We ran DFT (PBE) on VTiC₂ [P4/mmm] and found that its E_form is -0.7 eV/atom.
We ran mBJ on ordered ScIn₀.₅Ga₀.₅O₃ [P6̄m2] (remark: doubtful) and found that its hole effective mass m_h* harmonically averaged over directions is 1.469 m0.
When beta-indium monoselenide is calculated with PET-OMat-S+D3(BJ) (machine-learned potential), the min. optical phonon freq. at Γ (imag. as negative) is 17.53 cm^-1.
When Ga₃Hf₅ [P6₃/mcm] (-1.2% equibiaxial strain in (0001)) is calculated with r2SCAN meta-GGA, the theoretical electronic band gap is 0.0 eV.
When MgO (magnesium oxide) (-1.6% equibiaxial strain in (001)) is calculated with PET-MAD-S 1.6 (machine-learned potential), the atomic volume is 9 A^3/atom. Measurements on unstrained MgO (Fm-3m) find a volume of 9.35 Å³/atom (300 K, diffraction).
We ran DFT (PBEsol) on BaAl2SnO6 [R32] (remark: doubtful: the gap is so narrow that the bands may be inverted) and found that its electron band mass is 0.19 m0.
When MoN [P63/mmc] (+4.5% shear strain between [11-20] and [1-100]) is calculated with WC, the DOS within ~0.2 eV of E_F is 0.400 states/eV per atom.
When zinc-blende boron nitride (under an applied pressure of 3 GPa) is calculated with r2SCAN meta-GGA, the average high-frequency dielectric constant is 4.447, the long-wavelength refractive index n_∞ averaged over polarisation directions is 2.109 and the birefringence Δn (n_e − n_o) is 0.000. In experiments on BN (hexagonal layered (hBN), P63/mmc) at ambient pressure, the size of the birefringence is 0.9 (single crystal, at 250 nm, optically negative, imaging spectroscopic ellipsometry). In experiments on BN (zincblende, F-43m) at ambient pressure, the electronic permittivity is 4.5 and the refractive index is 2.117 (nominally at 540-590 nm).
When Ni₂CoSi₆ [Immm] (+3% axial strain along [100] at fixed cross-section) is calculated with DFT (PBEsol) (remark: doubtful), the elastic strain energy is 10.05 meV/atom.
When AgAuF₄ (silver tetrafluoroaurate) [I4/mcm] (+1% equibiaxial strain in (001)) is calculated with vdW-DF-cx, the atomic volume is 15 A^3/atom. In experiments on unstrained AgAuF4 (I4/mcm), the volume is 15.12 Å³/atom (diffraction).
We ran DFT-LDA on MnGe₄Se₂Te₃ [I4mm] (remark: doubtful) and found that its DOS within ~0.2 eV of E_F is 0.103 states/eV per atom and its near-E_F spin polarization is 34.17 %.
We ran Stillinger-Weber (force field) on ordered Hg₀.₂Zn₀.₈S₀.₆Se₀.₄ [Cm] ((0001) biaxial strain, ε_∥ = +2%, ε_⊥ = 0) and found that its elastic strain energy is 8.882 meV/atom and its average in-plane stress (tensile positive) is 3.195 GPa.
We ran MACE-MPA-0 (machine-learned potential) on double perovskite ReBa₂LiO₆ and found that its Hill shear modulus is 36.88 GPa, its Hill Young's modulus E_H is 95.73 GPa, its elastic stiffness constant C11 is 107.1 GPa, its elastic stiffness constant C12 is 64.89 GPa, its elastic stiffness constant C44 is 53.56 GPa and its Hill-averaged Poisson ratio is 0.298.
We ran DFT (PBE) on NbTa₂Si₃C₆ [P3m1] and found that its theoretical density is 6.819 g cm⁻³, its average nearest-neighbor distance is 1.969 Å, its a-axis length is 3.232 Å, its c lattice constant is 16.45 Å and its ⟨d⟩ from the Nb site to its 4 NNs is 2.074 Å.
When orthorhombic palladium disulfide is calculated with r²SCAN+rVV10, the atomic volume is 19 A^3/atom. Measurements on it find a volume of 18.99 Å³/atom (diffraction).
When Li6O2ClBr [P4/mmm] (-2% biaxial strain in the (001) plane) is calculated with r2SCAN meta-GGA, the min. optical phonon freq. at Γ (imag. as negative) is 120.1 cm^-1.
When Na2IrO3 [C2/m] (-4.5% biaxial strain in the (001) plane, other dimensions held) is calculated with DFT (PBE), the DOS within ~0.4 eV of E_F is 0.473 states/eV per atom, the near-E_F spin polarization is -45.67 %, the largest on-site spin moment is 0.640 Bohr magnetons and the average in-plane stress (tensile positive) is -11.87 GPa. Measurements on unstrained Na2IrO3 (C2/m) find an ordered moment of 0.22 μB (for Ir, zigzag order, neutron diffraction).
When NaMgP [P63mc] (+1.5% biaxial strain in the (0001) plane) is calculated with DFT-LDA, the perpendicular strain ε_⊥ along the (0001) normal is -0.517 %.
When bcc palladium is calculated with DFT (PBEsol), the DOS within ~0.2 eV of E_F is 1.247 states/eV per atom, the average band velocity magnitude at E_F is 4.927 10⁵ m/s and the energy relative to hcp is 13.95 meV/atom.
When InAlN2 [P3m1] (on the lattice of InGaN2) is calculated with DFT (PBE), the theoretical electronic band gap is 0.9 eV. As measured, Al0.5In0.5N (alloy, wurtzite, P63mc) has an optical gap of 2.56 eV (film, sputtered on sapphire, degenerate n-type 10^20-10^21 cm-3, Burstein-Moss shifted).
When In₃Lu [Pm3̄m] is calculated with r²SCAN+D3(BJ), the atomic volume is 23 A^3/atom. When it is measured, the volume is 23.59 Å³/atom (diffraction).
When ordered InSe₀.₅S₀.₅ [P6̄m2] (P6̄m2 chemical order, 0% hetero-pairs) is calculated with HSE06@PBE, the theoretical electronic band gap is 1.1 eV.
When PbCaHf2O6 [P4/mmm] is calculated with r2SCAN meta-GGA (remark: doubtful), the hole effective mass m_h* harmonically averaged over directions is 0.539 m0.
We ran DFT (PBE) on Co3NiSiPb [P3m1] and found that its magnetic moment is 0.4 μB per atom.
We ran MACE-MPA-0 (machine-learned potential) on B2AlAsSb2 [P3m1] (remark: without LO-TO splitting) and found that its highest phonon wavenumber at q = 0 (without LO–TO splitting) is 458 cm^-1.
We ran GFN1-xTB (tight binding) on ordered MoS₀.₂₅Se₁.₇₅ [Pm] ((001) biaxial strain, ε_∥ = +1.5%, ε_⊥ = 0) (remark: doubtful: it relaxed to a cell whose proportions differ from the given one's by over 8%) and found that its hole effective mass m_h* harmonically averaged over directions is 1.259 m0, its elastic strain energy is 4.439 meV/atom and its average in-plane stress (tensile positive) is 2.291 GPa.
We ran DFT-LDA on MoCrN₂ [P6̄m2] (remark: not the ground state) and found that its magnetic moment is 0.2 μB per atom.
We ran revPBE on monoclinic Nb₆C₅ (+2.4% strain applied along the [100] axis) and found that its DOS within ~0.4 eV of E_F is 0.358 states/eV per atom.
We ran HSE06 hybrid DFT on Cu4In3GaO8 [P2/m] (+3% uniaxial strain along [100], other dimensions held) and found that its theoretical minimum direct energy gap is 1.829 eV.
When Si5C [P3m1] is calculated with GFN1-xTB (tight binding), the DOS within ~0.2 eV of E_F is 0.037 states/eV per atom.
When CrN [I4/mmm] (+1% uniaxial strain along [001]) is calculated with r²SCAN+rVV10, the largest on-site spin moment is 2.550 Bohr magnetons. As measured, unstrained CrN (orthorhombic antiferromagnetic, Pnma) has an ordered moment of 2.36 μB (for Cr, neutron diffraction).
When Si₃As₄ [P31c] is calculated with DFT (PBEsol), the min. optical phonon freq. at Γ (imag. as negative) is 50.80 cm^-1.